Computed values

1T-SnSSe, pressurized to 4 GPa
functional: RPBE
calculated energy gap: 0.45 eV
observed: SnSSe (alloy, P-3m1): band gap 1.59 eV (nanostructure, diffuse reflectance)

Ga2AlP3 (space group No. 119)
functional: MACE-MPA-0 (machine-learned potential)
Voigt–Reuss–Hill shear modulus: 42.37 GPa
Young's modulus E in the Hill approximation: 109.1 GPa
c11: 150.5 GPa
c12: 39.01 GPa
c13: 66.65 GPa
c33: 123.7 GPa

ScAlN2 (space group No. 33), biaxial ε_∥ = -1.5%, (100) plane
functional: SevenNet-0 (machine-learned potential)
remark: doubtful: it relaxed to a cell whose proportions differ from the given one's by over 8%
strain energy: 3.716 meV atom⁻¹
average in-plane stress (tensile positive): -3.192 GPa

Ti3Mo3Co7 (space group No. 160)
functional: PBEsol
electronic density of states near the Fermi level (within about 0.4 eV): 1.207 states/eV per atom